1. KMg4BiSb2 in R-3m: r2SCAN+rVV10 ΔE$_{f}$ -0.54 eV per atom
2. PH$_{4}$Cl in F$\bar{4}$3m: r2SCAN+D4 net magnetization 0.00 μ_B/atom
3. Ni$_{9}$Ga in Amm2: PBE ΔE$_{f}$ -0.08 eV per atom
4. RbNaCu$_{6}$S$_{4}$ in Cm: r2SCAN volume per atom 17.5 Å^3/atom
5. half-Heusler TaFeSb: r2SCAN theoretical density 11.52 g/cm3, E$_{hull}$ (compound itself excluded from the hull) -55 meV/atom, cohesive energy 5.24 eV per atom
6. SrCu$_{2}$S$_{2}$ in I4/mmm: HSEsol volume per atom 17.4 Å^3/atom
7. CaPtBe2 in R-3m: r2SCAN ΔE$_{f}$ -0.54 eV per atom
8. SrSiF6 in Fm-3m: r2SCAN ΔE$_{f}$ -3.77 eV per atom
9. KNa$_{2}$CoO$_{4}$ in I$\bar{4}$2m: r2SCAN net magnetization 0.00 μ_B/atom
10. EuMoN$_{2}$ in R$\bar{3}$m: PBE theoretical density 9.30 g/cm3, E$_{hull}$ (compound itself excluded from the hull) 101 meV/atom, cohesive energy 5.42 eV per atom, total density of states (TDOS) at E$_{F}$ 0.58 per eV per atom
11. potassium permanganate in R3m, spin polarisation off: r2SCAN theoretical density 2.60 g/cm3, cohesive energy 4.12 eV per atom; vs experimental value: KMnO4 (Pnma): cohesive energy 2203.8 kJ/mol (enthalpy of atomisation at 298.15 K); KMnO4 (phase not stated): density 2.703 g/cm³ (orthorhombic crystals)
12. Ba$_{5}$Rh$_{5}$Ga in Amm2: r2SCAN site magnetic moment (max.) 0.28 Bohr magnetons, μ$_{0M}$ 0.03 T, absolute DOS spin polarization at E$_{F}$ 17 %, energy by which FM order is favored over the best competing order 1 meV per magnetic atom
13. Hg$_{3}$Se$_{2}$F$_{2}$ in I2$_{1}$3: HSE06 calculated E$_{gap}$ 2.84 eV
14. CsCl-type zirconium cobalt: PBE ΔE$_{f}$ -0.31 eV per atom; vs experimental value: formation enthalpy -71.6 kJ/mol (298 K, direct synthesis calorimetry)
15. barium chromate(V) in R$\bar{3}$m: r2SCAN theoretical density 5.25 g/cm3, E$_{hull}$ (compound itself excluded from the hull) -35 meV/atom, cohesive energy 5.48 eV per atom; vs experimental value: density 5.25 g/cm³ (hexagonal, 298 K)
16. NaCaAl4 in F-43m, compare: mixture: BEEF-vdW against the same mixture BEEF-vdW energy relative to the mixture of competing phases 49 meV/atom